Computed values

Measurements on Ta2O5 (Pmmm) find a volume of 12.73 Å³/atom (diffraction). Within MACE-MPA-0 (machine-learned potential), Ta2O5 [Pmmn] is found to have a volume of 14.2 Å³/atom.